Relaxed structures from a DFT study of Rh on As's site in As2Se3 (P21/c)

They can include metastable forms and reference structures, such as a clean host or a free molecule. Learned potentials proposed many of the starting structures, and made any amorphous part.

A periodic cell (As47RhSe72, charge -3, atomic moments summing to 0.8 μB), relaxed in r2SCAN+rVV10:
120
Lattice="0.1042 9.9959 12.0943 -0.1042 9.9959 -12.0943 -12.9675 9.9959 -0.0064" pbc="T T T"
Se -2.465 12.027 -10.559
Se -6.474 15.901 -10.244
As -11.456 18.011 -9.244
As -3.875 13.007 -8.807
Se -4.526 10.887 -7.866
Se -0.141 10.899 -7.696
Se -12.806 16.972 -7.486
Se -8.433 17.005 -7.5
Se -6.706 13.797 -7.245
Se -2.323 13.752 -7.118
As -6.054 11.784 -6.171
As -10.29 21.793 -6.117
As -2.747 8.212 -5.9
As -1.671 11.774 -5.869
As -11.402 18.226 -5.913
As -7.018 18.234 -5.912
Se -10.686 16.187 -4.856
Se -2.242 16.28 -4.898
Se -2.098 6.161 -4.84
Se -6.315 16.212 -4.843
Se -4.55 12.989 -4.625
Se -8.822 13.016 -4.466
Se -8.892 23.008 -4.547
Se -0.425 13.031 -4.305
Se -4.259 19.235 -4.252
Se -4.314 9.035 -4.228
Se -12.9 19.063 -4.188
Se -8.54 19.085 -4.192
As -4.896 6.939 -3.181
As -0.493 6.936 -3.194
As -9.122 16.97 -3.187
As -4.756 17.112 -3.198
As -0.745 16.86 -3.103
As -5.685 11.893 -2.822
As -10.244 12.011 -2.774
As -10.415 21.997 -2.849
As -6.001 22.009 -2.793
Rh -1.65 12.786 -2.027
Se -10.912 24.108 -1.857
Se -2.233 4.122 -1.764
Se -2.183 15.078 -1.835
Se -3.612 11.102 -1.686
Se -6.228 13.949 -1.7
Se -10.815 14.111 -1.731
Se -1.885 7.92 -1.455
Se -6.291 7.975 -1.467
Se -10.534 17.96 -1.456
Se -6.219 18.05 -1.457
Se -1.933 18.279 -1.462
Se -12.964 21.026 -1.255
Se -8.802 21.155 -1.208
Se -0.053 1.23 -1.12
Se -8.669 11.177 -1.142
Se -4.406 21.219 -1.143
As -12.757 23.183 -0.457
As -3.76 3.257 -0.057
As -3.204 12.879 -0.14
As -7.901 13.184 -0.102
As -8.226 23.178 -0.094
As -12.365 13.258 -0.04
As -4.875 6.763 0.125
As -0.681 16.822 0.075
As -4.773 16.85 0.141
As -9.262 26.724 0.134
As -0.472 6.752 0.164
As -9.134 16.738 0.158
Se -4.205 8.841 1.109
Se -8.577 8.771 1.198
Se -12.729 18.816 1.16
Se -8.52 18.793 1.219
Se -4.247 18.892 1.279
Se -12.923 28.86 1.252
Se -6.613 11.911 1.532
Se -6.779 21.985 1.496
Se -11.012 12 1.554
Se -2.135 11.663 1.693
Se -10.73 21.873 1.655
Se -6.307 15.913 1.828
Se -2.152 15.967 1.82
Se -10.817 25.887 1.809
Se -2.035 5.955 1.86
Se -10.65 15.875 1.868
As -6.964 8.019 2.843
As -2.63 8.097 2.808
As -11.255 17.992 2.891
As -6.955 17.986 2.884
As -2.641 18.063 2.901
As -12.198 22.923 3.132
As -3.62 12.866 3.189
As -8.044 12.957 3.212
As -8.279 22.896 3.208
As -12.436 12.97 3.312
Se -8.662 10.881 4.264
Se -4.329 10.851 4.32
Se -8.627 20.824 4.388
Se -12.839 20.9 4.356
Se -4.008 7.1 4.541
Se -8.371 16.945 4.589
Se -12.735 17.011 4.56
Se -4.038 16.988 4.605
Se -6.452 13.797 4.833
Se -10.794 13.818 4.878
Se -2.142 13.771 4.865
Se -10.749 23.809 4.925
As -5.862 11.782 5.976
As -1.427 11.768 6.001
As -10.166 21.786 6.037
As -2.576 8.381 6.146
As -6.998 18.187 6.197
As -11.404 18.319 6.192
Se -6.363 16.135 7.259
Se -10.8 16.231 7.254
Se -4.486 13.032 7.574
Se -0.105 13.093 7.6
Se 0.028 9.207 7.773
Se -8.512 19.044 7.904
As -9.196 16.936 8.892
As -1.497 12.026 9.296
Se -6.529 14.093 10.331
Se -10.541 17.984 10.642

A periodic cell (As47RhSe72, charge -1, atomic moments summing to 0.8 μB), relaxed in r2SCAN+rVV10:
120
Lattice="0.1042 9.9959 12.0943 -0.1042 9.9959 -12.0943 -12.9675 9.9959 -0.0064" pbc="T T T"
Se -2.47 12.017 -10.629
Se -6.436 15.902 -10.252
As -11.373 18.007 -9.252
As -3.866 13.015 -8.886
Se -0.084 10.849 -7.933
Se -4.484 10.876 -7.926
Se -12.773 16.994 -7.523
Se -8.418 16.975 -7.517
Se -2.31 13.713 -7.185
Se -6.553 13.761 -7.161
As -10.374 21.747 -6.172
As -5.83 11.713 -6.121
As -1.601 11.665 -6.108
As -2.693 8.235 -5.913
As -11.377 18.229 -5.923
As -7.019 18.204 -5.918
Se -2.066 6.179 -4.862
Se -10.702 16.172 -4.887
Se -2.066 16.191 -4.87
Se -6.344 16.172 -4.842
Se -8.906 12.96 -4.591
Se -0.386 12.899 -4.491
Se -9.004 22.959 -4.546
Se -4.313 12.959 -4.448
Se -4.204 9.085 -4.185
Se -12.88 19.084 -4.201
Se -8.534 19.062 -4.205
Se -4.233 19.114 -4.218
As -4.83 6.964 -3.196
As -0.49 6.964 -3.2
As -9.139 16.951 -3.21
As -4.769 16.995 -3.185
As -0.517 16.989 -3.186
Rh -2.164 12.126 -2.978
As -10.311 11.967 -2.862
As -5.851 11.977 -2.815
As -10.463 21.981 -2.827
As -6.052 21.971 -2.82
Se -10.88 14.086 -1.861
Se -2.277 4.09 -1.841
Se -6.493 14.059 -1.807
Se -11.019 24.097 -1.841
Se -2.363 14.312 -1.71
Se -6.23 7.991 -1.477
Se -1.92 7.95 -1.486
Se -10.546 17.974 -1.493
Se -6.205 17.98 -1.467
Se -1.896 18.071 -1.476
Se -3.945 11.326 -1.408
Se -0.491 11.282 -1.387
Se -0.099 1.208 -1.165
Se -8.725 11.175 -1.207
Se -8.841 21.189 -1.172
Se -4.458 21.19 -1.168
As -12.671 23.215 -0.231
As -3.784 3.241 -0.117
As -8.081 13.213 -0.139
As -12.397 13.257 -0.135
As -8.174 23.217 -0.101
As -3.732 13.366 -0.038
As -4.829 6.765 0.119
As -0.514 6.764 0.125
As -9.156 16.756 0.121
As -4.802 16.77 0.145
As -0.544 16.753 0.103
As -9.176 26.724 0.124
Se -4.187 8.831 1.146
Se -12.828 18.844 1.106
Se -8.515 8.781 1.179
Se -8.497 18.807 1.167
Se -4.173 18.826 1.205
Se -12.839 28.79 1.176
Se -10.997 12.025 1.443
Se -11.188 21.984 1.374
Se -6.71 11.974 1.47
Se -2.351 12.031 1.524
Se -6.722 21.999 1.478
Se -10.68 15.941 1.844
Se -2.041 15.919 1.846
Se -10.702 25.884 1.827
Se -2.025 5.941 1.859
Se -6.331 15.909 1.85
As -6.934 8.013 2.846
As -2.62 8.066 2.834
As -6.938 18.019 2.844
As -11.282 18.072 2.811
As -2.591 18.039 2.862
As -12.427 12.981 3.193
As -8.124 12.986 3.202
As -3.789 13.013 3.231
As -12.484 22.999 3.155
As -8.048 22.992 3.261
Se -8.716 10.88 4.215
Se -4.389 10.899 4.235
Se -0.084 10.901 4.21
Se -8.654 20.877 4.236
Se -12.675 17.035 4.538
Se -4.001 7.025 4.564
Se -8.347 17.013 4.57
Se -4 17.017 4.582
Se -10.848 13.797 4.84
Se -10.861 23.766 4.81
Se -6.569 13.788 4.875
Se -2.247 13.801 4.919
As -5.923 11.744 5.94
As -1.573 11.749 5.944
As -10.213 21.739 5.904
As -2.61 8.253 6.171
As -11.275 18.241 6.155
As -6.949 18.236 6.174
Se -10.655 16.183 7.213
Se -6.29 16.186 7.224
Se -4.542 12.983 7.547
Se -0.163 12.979 7.535
Se -12.778 19.098 7.88
Se -8.466 19.068 7.894
As -9.074 16.948 8.883
As -1.569 11.971 9.259
Se -6.543 14.084 10.282
Se -10.454 17.977 10.618

A periodic cell (As47RhSe72, charge +1, atomic moments summing to 0.7 μB), relaxed in r2SCAN+rVV10:
120
Lattice="0.1042 9.9959 12.0943 -0.1042 9.9959 -12.0943 -12.9675 9.9959 -0.0064" pbc="T T T"
Se -2.518 12.037 -10.631
Se -6.424 15.909 -10.273
As -11.329 17.993 -9.241
As -3.941 13.039 -8.919
Se -4.547 10.89 -7.982
Se -0.175 10.855 -7.962
Se -12.754 16.981 -7.53
Se -8.406 16.971 -7.526
Se -2.4 13.735 -7.167
Se -6.602 13.785 -7.178
As -1.78 11.592 -6.284
As -5.941 11.694 -6.191
As -10.357 21.725 -6.175
As -2.652 8.209 -5.937
As -11.357 18.201 -5.923
As -7.018 18.203 -5.923
Se -2.066 6.162 -4.864
Se -10.692 16.146 -4.887
Se -2.019 16.142 -4.838
Se -6.358 16.166 -4.85
Se -8.954 12.948 -4.589
Se -8.986 22.948 -4.555
Se -0.514 12.609 -4.491
Se -4.473 12.96 -4.481
Se -4.178 9.122 -4.238
Se -12.852 19.047 -4.191
Se -8.535 19.052 -4.209
Se -4.187 19.07 -4.213
As -0.484 6.932 -3.199
As -4.79 7.019 -3.201
As -9.136 16.94 -3.21
As -4.793 16.974 -3.189
As -0.44 16.974 -3.192
Rh -2.343 12.161 -2.977
As -10.362 11.945 -2.859
As -6.021 11.981 -2.832
As -10.406 21.963 -2.832
As -6.056 21.961 -2.831
Se -2.282 4.083 -1.863
Se -10.928 14.066 -1.862
Se -11.063 24.08 -1.894
Se -6.588 14.072 -1.829
Se -2.479 14.221 -1.789
Se -1.9 7.944 -1.49
Se -6.197 8.042 -1.482
Se -10.548 17.968 -1.499
Se -6.214 17.981 -1.475
Se -1.87 17.953 -1.469
Se -4.085 11.331 -1.408
Se -0.645 11.378 -1.382
Se -0.137 1.186 -1.16
Se -8.772 11.174 -1.188
Se -8.835 21.203 -1.157
Se -4.473 21.195 -1.167
As -12.667 23.286 -0.231
As -3.808 3.265 -0.148
As -12.45 13.243 -0.137
As -8.16 13.229 -0.133
As -8.159 23.255 -0.118
As -3.83 13.341 0.004
As -0.499 6.744 0.12
As -4.811 6.785 0.108
As -0.456 16.742 0.135
As -9.16 16.754 0.116
As -4.827 16.759 0.133
As -9.146 26.746 0.118
Se -12.843 18.829 1.101
Se -8.496 8.799 1.184
Se -4.16 8.83 1.166
Se -8.499 18.806 1.158
Se -4.14 18.801 1.169
Se -12.787 28.79 1.179
Se -11.251 22.003 1.329
Se -11.049 12.029 1.474
Se -6.752 12.014 1.473
Se -2.421 12.069 1.515
Se -6.734 22.02 1.464
Se -2.019 5.92 1.845
Se -10.68 15.943 1.844
Se -1.981 15.888 1.849
Se -10.654 25.88 1.831
Se -6.336 15.915 1.853
As -6.915 8.011 2.843
As -2.588 8.038 2.841
As -6.937 18.031 2.837
As -2.563 18.012 2.83
As -11.274 18.075 2.803
As -12.474 13.012 3.199
As -8.145 13.027 3.216
As -12.528 23.007 3.157
As -8.087 23.017 3.233
As -3.849 13.031 3.275
Se -8.748 10.899 4.193
Se -4.425 10.894 4.225
Se -0.119 10.893 4.174
Se -8.657 20.893 4.219
Se -12.65 17.027 4.539
Se -3.98 6.986 4.566
Se -8.335 17.02 4.567
Se -3.979 17.02 4.562
Se -10.892 23.756 4.799
Se -10.937 13.785 4.901
Se -6.591 13.789 4.901
Se -2.263 13.79 4.921
As -5.94 11.729 5.946
As -1.594 11.723 5.932
As -10.24 21.724 5.887
As -11.253 18.247 6.148
As -2.575 8.188 6.174
As -6.938 18.248 6.164
Se -10.598 16.196 7.202
Se -6.245 16.213 7.22
Se -0.181 12.949 7.52
Se -4.543 12.964 7.536
Se -12.763 19.09 7.878
Se -8.448 19.091 7.883
As -9.036 16.975 8.883
As -1.596 11.953 9.25
Se -6.551 14.087 10.245
Se -10.435 17.99 10.613

A periodic cell (As23RhSe36), relaxed in r2SCAN+rVV10 with forces of up to 0.24 eV/Å left:
60
Lattice="0 9.9959 0 0.1042 0 12.0943 12.9675 0 0.0064" pbc="T T T"
As 8.082 6.71 0.189
As 12.445 6.747 0.195
As 3.73 6.753 0.18
Se 4.417 8.806 1.202
Se 8.747 8.777 1.187
Se 0.06 8.857 1.151
Se 1.849 2.017 1.376
Se 6.352 1.945 1.46
Se 10.689 2.029 1.546
Se 6.552 5.891 1.905
Se 10.93 5.906 1.924
Se 2.192 5.974 1.905
As 5.961 8.013 2.888
As 10.32 8.038 2.881
As 1.625 8.123 2.864
As 4.984 2.949 3.249
As 0.578 3.028 3.19
As 9.218 3.004 3.245
Se 8.629 0.85 4.197
Se 0.036 0.905 4.19
Se 4.381 0.85 4.271
Se 4.565 6.995 4.614
Se 8.933 6.998 4.609
Se 0.246 7.066 4.589
Se 2.255 3.798 4.789
Se 6.532 3.754 4.931
Se 10.737 3.742 4.954
As 2.785 1.76 5.916
As 7.201 1.675 5.951
As 11.484 1.692 5.965
As 5.987 8.19 6.217
As 10.348 8.196 6.219
As 1.64 8.261 6.22
Se 2.287 6.184 7.231
Se 6.644 6.144 7.279
Se 11.003 6.141 7.255
Se 4.189 2.94 7.546
Se 8.694 2.915 7.618
Se 12.751 2.884 7.602
Se 4.488 9.023 7.945
Se 8.806 9.03 7.936
Se 0.144 9.057 7.978
As 3.84 6.916 8.933
As 8.216 6.915 8.946
As 12.552 6.908 8.948
Rh 10.998 2.069 9.158
As 7.22 1.909 9.289
As 2.738 1.974 9.266
Se 6.635 4.002 10.296
Se 2.171 4.09 10.253
Se 10.81 4.149 10.315
Se 2.456 7.974 10.649
Se 9.175 1.279 10.687
Se 6.81 7.938 10.665
Se 11.112 7.892 10.659
Se 12.656 1.33 10.762
Se 4.336 1.169 10.918
As 0.527 3.283 11.887
As 5.04 3.184 11.979
As 9.4 3.295 12.075

A periodic cell (As23RhSe36, charge -2), relaxed in r2SCAN+rVV10 with forces of up to 0.22 eV/Å left:
60
Lattice="0 9.9959 0 0.1042 0 12.0943 12.9675 0 0.0064" pbc="T T T"
As 9.124 3.297 0.088
As 3.672 6.746 0.15
As 12.374 6.74 0.11
As 8.106 6.78 0.178
Se 1.785 1.944 1.135
Se 12.916 8.859 1.089
Se 4.373 8.819 1.167
Se 8.756 8.842 1.212
Se 6.276 1.972 1.524
Se 10.647 1.957 1.518
Se 2.105 6 1.805
Se 6.553 5.947 1.871
Se 10.886 5.923 1.878
As 5.937 8.063 2.843
As 1.529 8.258 2.817
As 10.344 8.056 2.871
As 0.48 2.707 3.081
As 9.347 2.941 3.347
As 4.957 2.964 3.326
Se 0.206 0.588 4.06
Se 4.393 0.848 4.301
Se 8.707 0.844 4.38
Se 0.236 7.068 4.534
Se 4.572 7.025 4.584
Se 8.936 7.033 4.599
Se 2.121 3.7 4.657
Se 6.564 3.793 4.949
Se 10.917 3.683 4.981
As 2.68 1.718 5.853
As 7.285 1.794 6.082
As 5.992 8.222 6.196
As 10.348 8.246 6.197
As 1.635 8.262 6.155
As 11.556 1.768 6.415
Se 2.297 6.18 7.165
Se 10.974 6.176 7.244
Se 6.677 6.191 7.27
Se 4.091 2.956 7.469
Se 0.159 3.093 7.484
Se 8.705 3.113 7.749
Se 0.17 9.079 7.916
Se 4.473 9.064 7.907
Se 8.827 9.106 7.914
Rh 11.101 2.701 8.765
As 3.831 6.942 8.877
As 8.254 6.986 8.936
As 12.509 6.966 8.931
As 2.708 2.026 9.246
As 7.091 2.1 9.364
Se 2.226 4.152 10.243
Se 12.488 1.593 10.421
Se 6.48 4.173 10.413
Se 10.529 4.322 10.505
Se 2.438 7.991 10.585
Se 6.814 7.983 10.645
Se 11.104 8.033 10.607
Se 4.418 1.194 10.842
Se 8.629 1.283 10.992
As 0.47 3.311 11.788
As 4.912 3.183 12.057

A periodic cell (As23RhSe36, charge -3, atomic moments summing to 0.7 μB), relaxed in r2SCAN+rVV10:
60
Lattice="0 9.9959 0 0.1042 0 12.0943 12.9675 0 0.0064" pbc="T T T"
As 12.25 6.742 0.091
As 3.766 6.697 0.192
As 8.22 6.811 0.161
Se 0.076 8.749 1.222
Se 4.4 8.757 1.213
Se 8.619 8.877 1.276
Se 6.287 1.945 1.458
Se 1.992 2.043 1.475
Se 10.731 2.032 1.561
Se 2.253 5.885 1.909
Se 6.591 5.898 1.855
Se 10.775 5.938 1.925
As 1.613 8.006 2.93
As 5.992 7.983 2.884
As 10.244 8.079 2.896
As 4.801 2.93 3.195
As 0.591 3.024 3.188
As 9.229 3.05 3.205
Se 4.222 0.835 4.235
Se 8.6 0.912 4.19
Se 12.997 0.941 4.214
Se 0.203 6.941 4.63
Se 4.58 6.952 4.624
Se 8.84 7.058 4.621
Se 2.248 3.802 4.815
Se 6.354 3.751 4.882
Se 10.719 3.887 4.886
As 2.629 1.732 5.948
As 7.047 1.702 5.887
As 11.48 1.861 6.04
As 5.989 8.153 6.217
As 10.268 8.318 6.182
As 1.395 7.968 6.465
Se 2.592 5.975 7.203
Se 6.686 6.109 7.274
Se 11.03 6.346 7.258
Se 8.531 2.856 7.486
Se 12.867 3.084 7.533
Se 4.147 2.8 7.566
Se 8.703 9.073 7.909
Se 4.523 9.012 7.962
Se 12.468 9.942 8.012
As 12.759 7.616 8.474
As 3.959 6.868 8.938
As 8.278 6.933 8.933
Rh 11.421 1.918 9.226
As 7.319 1.808 9.287
As 2.645 1.929 9.299
Se 2.197 4.097 10.242
Se 6.67 3.903 10.286
Se 10.934 4.109 10.255
Se 9.392 1.18 10.567
Se 2.463 7.854 10.624
Se 6.844 7.935 10.649
Se 10.929 7.935 10.767
Se 4.283 1.122 10.923
Se 12.949 1.225 11.034
As 5.02 3.155 11.939
As 9.499 3.213 11.931
As 0.65 3.265 11.977

A periodic cell (As23RhSe36, charge -3, atomic moments summing to 0.7 μB), relaxed in r2SCAN+rVV10 with forces of up to 0.17 eV/Å left:
60
Lattice="0 9.9959 0 0.1042 0 12.0943 12.9675 0 0.0064" pbc="T T T"
As 8.212 6.797 0.148
As 12.22 6.759 0.072
As 3.746 6.705 0.172
Se 0.052 8.768 1.192
Se 4.386 8.762 1.196
Se 8.581 8.863 1.277
Se 6.303 1.942 1.426
Se 1.993 2.068 1.425
Se 10.753 2.046 1.548
Se 6.568 5.875 1.84
Se 2.219 5.889 1.881
Se 10.771 5.934 1.914
As 1.595 8.011 2.895
As 5.968 7.958 2.867
As 10.216 8.069 2.888
As 4.844 2.938 3.17
As 0.612 3.052 3.151
As 9.251 3.054 3.187
Se 4.243 0.838 4.193
Se 8.63 0.904 4.159
Se 0.067 0.955 4.16
Se 4.552 6.937 4.61
Se 0.181 6.958 4.608
Se 8.82 7.026 4.604
Se 2.261 3.811 4.789
Se 6.412 3.714 4.879
Se 10.748 3.877 4.867
As 2.67 1.732 5.9
As 7.119 1.676 5.887
As 11.508 1.822 5.95
As 5.987 8.126 6.189
As 10.232 8.295 6.177
As 1.366 7.987 6.448
Se 2.549 5.99 7.183
Se 11.016 6.327 7.244
Se 6.648 6.074 7.268
Se 4.17 2.81 7.526
Se 12.826 3.065 7.513
Se 8.771 2.705 7.561
Se 4.524 8.999 7.932
Se 8.662 9.027 7.909
Se 12.379 9.948 7.986
As 12.724 7.629 8.452
As 3.931 6.869 8.916
As 8.248 6.881 8.919
As 2.655 1.937 9.25
Rh 11.307 1.952 9.187
As 7.365 1.776 9.278
Se 2.198 4.098 10.204
Se 10.878 4.14 10.249
Se 6.707 3.889 10.25
Se 9.373 1.18 10.633
Se 2.446 7.864 10.606
Se 6.826 7.903 10.638
Se 10.877 7.928 10.75
Se 4.282 1.127 10.887
Se 12.929 1.264 10.948
As 5.043 3.154 11.897
As 0.637 3.279 11.928
As 9.487 3.242 11.954

A periodic cell (As23RhSe36, charge -1, atomic moments summing to 0.8 μB), relaxed in r2SCAN+rVV10 with forces of up to 0.16 eV/Å left:
60
Lattice="0 9.9959 0 0.1042 0 12.0943 12.9675 0 0.0064" pbc="T T T"
As 3.728 6.73 0.137
As 12.365 6.752 0.113
As 8.114 6.777 0.162
Se 0.056 8.83 1.13
Se 4.384 8.782 1.187
Se 8.735 8.851 1.182
Se 1.894 1.964 1.33
Se 6.361 1.949 1.461
Se 10.726 2.015 1.518
Se 2.177 5.921 1.828
Se 6.575 5.901 1.85
Se 10.868 5.932 1.866
As 1.602 8.053 2.827
As 5.957 8.005 2.853
As 10.305 8.059 2.855
As 0.593 2.938 3.133
As 9.301 2.994 3.235
As 5 2.938 3.254
Se 0.092 0.833 4.167
Se 8.669 0.859 4.212
Se 4.406 0.837 4.263
Se 0.227 6.995 4.553
Se 4.589 6.961 4.585
Se 8.924 7.01 4.582
Se 2.242 3.753 4.752
Se 6.558 3.747 4.929
Se 10.829 3.7 4.946
As 2.788 1.738 5.898
As 7.305 1.713 5.991
As 11.558 1.655 6.008
As 1.635 8.19 6.172
As 5.996 8.168 6.194
As 10.338 8.209 6.19
Se 2.278 6.127 7.218
Se 10.963 6.154 7.246
Se 6.675 6.139 7.277
Se 4.19 2.922 7.52
Se 12.812 2.872 7.596
Se 8.821 2.961 7.663
Se 4.473 9.014 7.897
Se 0.152 9.06 7.897
Se 8.815 9.072 7.9
As 3.839 6.902 8.893
As 12.507 6.95 8.929
As 8.236 6.96 8.938
Rh 10.999 2.1 9.106
As 2.755 1.953 9.25
As 7.278 1.985 9.293
Se 2.2 4.065 10.24
Se 6.638 4.05 10.323
Se 10.819 4.289 10.405
Se 2.46 7.96 10.608
Se 6.809 7.974 10.641
Se 11.113 8.033 10.613
Se 9.201 1.323 10.685
Se 12.69 1.269 10.689
Se 4.404 1.158 10.877
As 0.52 3.199 11.838
As 5.033 3.172 11.977
As 9.431 3.35 12.065

A periodic cell (As23RhSe36, charge +1, atomic moments summing to 0.7 μB), relaxed in r2SCAN+rVV10 with forces of up to 0.24 eV/Å left:
60
Lattice="0 9.9959 0 0.1042 0 12.0943 12.9675 0 0.0064" pbc="T T T"
As 8.097 6.748 0.14
As 3.772 6.773 0.143
As 12.486 6.741 0.17
Se 0.1 8.847 1.126
Se 4.444 8.826 1.171
Se 8.792 8.789 1.164
Se 1.794 2.04 1.387
Se 6.265 1.983 1.448
Se 10.629 2.059 1.513
Se 6.579 5.92 1.859
Se 10.95 5.912 1.886
Se 2.248 5.981 1.877
As 1.677 8.121 2.841
As 5.994 8.033 2.856
As 10.361 8.039 2.855
As 0.486 3.046 3.189
As 4.908 2.99 3.239
As 9.148 3.02 3.235
Se 8.572 0.862 4.175
Se 12.919 0.907 4.175
Se 4.316 0.885 4.264
Se 4.6 7.007 4.58
Se 8.963 7.005 4.58
Se 0.291 7.064 4.561
Se 2.151 3.818 4.789
Se 6.496 3.766 4.908
Se 10.667 3.74 4.953
As 7.158 1.686 5.941
As 11.387 1.653 5.925
As 2.704 1.773 5.889
As 1.696 8.249 6.189
As 6.008 8.213 6.185
As 10.396 8.188 6.182
Se 11.045 6.137 7.229
Se 2.33 6.176 7.215
Se 6.693 6.177 7.248
Se 4.09 2.93 7.551
Se 8.64 2.936 7.609
Se 12.658 2.884 7.566
Se 4.511 9.048 7.914
Se 0.18 9.072 7.931
Se 8.87 9.068 7.89
As 3.887 6.94 8.906
As 12.601 6.928 8.912
As 8.255 6.967 8.915
Rh 10.996 2.059 9.179
As 7.16 1.935 9.276
As 2.629 2.015 9.278
Se 6.563 4.028 10.273
Se 2.037 4.134 10.25
Se 10.802 4.166 10.299
Se 11.151 7.881 10.633
Se 2.484 7.982 10.614
Se 6.841 7.997 10.622
Se 9.109 1.311 10.687
Se 12.613 1.307 10.733
Se 4.216 1.195 10.917
As 0.474 3.294 11.916
As 4.965 3.221 11.957
As 9.351 3.345 12.052

A periodic cell (As23RhSe36, charge +1, atomic moments summing to 0.8 μB), relaxed in r2SCAN+rVV10 with forces of up to 0.30 eV/Å left:
60
Lattice="0 9.9959 0 0.1042 0 12.0943 12.9675 0 0.0064" pbc="T T T"
As 12.493 6.72 0.196
As 3.78 6.785 0.163
As 8.095 6.78 0.163
Se 0.112 8.831 1.144
Se 4.439 8.844 1.189
Se 8.808 8.818 1.183
Se 1.707 2.05 1.405
Se 6.184 2.032 1.466
Se 10.531 2.083 1.533
Se 6.578 5.944 1.879
Se 10.947 5.914 1.913
Se 2.267 5.988 1.902
As 10.366 8.045 2.875
As 1.687 8.124 2.868
As 6 8.059 2.872
As 0.395 3.044 3.207
As 4.83 3.024 3.269
As 9.055 3.046 3.262
Se 8.475 0.878 4.182
Se 12.826 0.896 4.174
Se 4.242 0.91 4.273
Se 4.614 7.028 4.601
Se 8.961 7.022 4.601
Se 0.297 7.057 4.579
Se 2.05 3.814 4.822
Se 10.587 3.739 4.979
Se 6.41 3.791 4.953
As 11.286 1.629 5.917
As 2.615 1.761 5.902
As 7.078 1.701 5.96
As 1.7 8.236 6.213
As 6.016 8.239 6.209
As 10.419 8.178 6.2
Se 2.352 6.163 7.231
Se 11.041 6.123 7.257
Se 6.723 6.207 7.266
Se 12.545 2.82 7.593
Se 3.997 2.914 7.572
Se 8.568 2.943 7.644
Se 0.175 9.048 7.947
Se 4.508 9.053 7.938
Se 8.908 9.101 7.904
As 3.896 6.941 8.928
As 12.614 6.903 8.934
As 8.274 7.007 8.938
Rh 10.851 2.03 9.203
As 2.546 1.992 9.302
As 7.045 1.97 9.296
Se 1.932 4.115 10.25
Se 6.454 4.066 10.285
Se 10.722 4.157 10.303
Se 2.481 7.977 10.629
Se 6.849 8.034 10.637
Se 8.961 1.337 10.741
Se 11.164 7.858 10.652
Se 12.473 1.278 10.769
Se 4.149 1.209 10.947
As 0.369 3.273 11.916
As 4.863 3.255 11.975
As 9.263 3.38 12.072

A periodic cell (As47RhSe72, charge +1, atomic moments summing to 0.8 μB), relaxed in r2SCAN+rVV10:
120
Lattice="0.1042 9.9959 12.0943 -0.1042 9.9959 -12.0943 -12.9675 9.9959 -0.0064" pbc="T T T"
Se -2.54 12.026 -10.65
Se -6.437 15.895 -10.271
As -11.345 18 -9.265
As -3.962 13.008 -8.923
Se -4.574 10.862 -7.981
Se -0.189 10.882 -7.921
Se -12.762 16.993 -7.537
Se -8.429 16.978 -7.535
Se -2.417 13.728 -7.198
Se -6.638 13.772 -7.207
As -1.752 11.644 -6.196
As -5.991 11.683 -6.212
As -10.441 21.748 -6.194
As -2.68 8.207 -5.951
As -11.369 18.224 -5.937
As -7.04 18.215 -5.935
Se -2.09 6.164 -4.864
Se -10.739 16.169 -4.885
Se -6.391 16.168 -4.872
Se -2.057 16.168 -4.892
Se -8.961 12.946 -4.589
Se -4.483 12.903 -4.565
Se -0.537 12.909 -4.51
Se -9.086 22.958 -4.541
Se -4.206 9.105 -4.24
Se -12.886 19.074 -4.205
Se -8.55 19.065 -4.212
Se -4.21 19.086 -4.208
As -4.81 7.001 -3.213
As -0.5 6.956 -3.211
As -9.152 16.95 -3.226
As -4.811 16.97 -3.221
As -0.469 16.95 -3.233
As -10.373 11.948 -2.857
As -5.952 11.945 -2.855
Rh -2.103 12.05 -2.868
As -10.503 21.989 -2.815
As -6.09 21.968 -2.838
Se -2.331 4.087 -1.876
Se -6.556 14.033 -1.858
Se -10.955 14.07 -1.872
Se -2.353 14.153 -1.776
Se -11.128 24.105 -1.849
Se -6.218 8.025 -1.488
Se -1.925 7.953 -1.489
Se -1.882 17.924 -1.487
Se -10.563 17.962 -1.501
Se -6.227 17.956 -1.486
Se -4.023 11.296 -1.424
Se -0.492 11.318 -1.327
Se -0.152 1.188 -1.186
Se -8.771 11.16 -1.21
Se -8.902 21.211 -1.169
Se -4.502 21.196 -1.184
As -8.14 13.205 -0.153
As -3.839 3.261 -0.147
As -12.479 13.244 -0.147
As -12.628 23.289 -0.121
As -8.203 23.264 -0.13
As -3.806 13.323 -0.031
As -0.522 6.738 0.113
As -4.833 6.77 0.102
As -9.175 16.74 0.106
As -4.84 16.727 0.116
As -0.46 16.733 0.12
As -9.16 26.735 0.105
Se -12.865 18.818 1.112
Se -8.521 8.793 1.168
Se -4.2 8.826 1.153
Se -8.512 18.792 1.151
Se -4.167 18.775 1.155
Se -12.814 28.791 1.162
Se -11.185 22.004 1.399
Se -6.782 22.019 1.441
Se -11.08 12.038 1.465
Se -6.776 11.973 1.473
Se -2.437 12.022 1.513
Se -10.695 15.933 1.84
Se -6.346 15.889 1.846
Se -1.972 15.873 1.846
Se -10.658 25.878 1.832
Se -2.029 5.922 1.85
As -6.935 8.006 2.825
As -2.616 8.047 2.825
As -6.944 18.01 2.825
As -2.587 17.993 2.817
As -11.275 18.067 2.798
As -12.509 13.022 3.195
As -8.167 13.008 3.203
As -12.534 22.99 3.201
As -8.139 23.002 3.219
As -3.867 13.009 3.261
Se -8.791 10.9 4.206
Se -4.46 10.879 4.219
Se -0.147 10.873 4.196
Se -8.717 20.878 4.205
Se -12.666 17.037 4.534
Se -4.006 7.014 4.557
Se -8.354 17.016 4.56
Se -3.997 16.997 4.555
Se -10.912 23.758 4.834
Se -10.948 13.816 4.865
Se -6.611 13.778 4.886
Se -2.285 13.779 4.906
As -5.968 11.725 5.946
As -1.63 11.712 5.942
As -10.26 21.715 5.909
As -11.262 18.245 6.144
As -2.604 8.234 6.16
As -6.954 18.243 6.154
Se -10.618 16.186 7.2
Se -6.279 16.204 7.218
Se -0.213 12.945 7.514
Se -4.572 12.966 7.53
Se -12.761 19.082 7.882
Se -8.456 19.088 7.88
As -9.047 16.971 8.873
As -1.63 11.956 9.246
Se -6.599 14.092 10.233
Se -10.454 17.976 10.601
